Calculated properties

| crystal | space group | method | volume [Å3/atom] | expt. |
|---|---|---|---|---|
| NdOF | #62 | r2SCAN+rVV10 | 13.7 | NdOF (R-3m): volume = 14.74 Å³/atom (diffraction) |
| Au3NbTe4 | #10 | r2SCAN+rVV10 | 26.2 | - |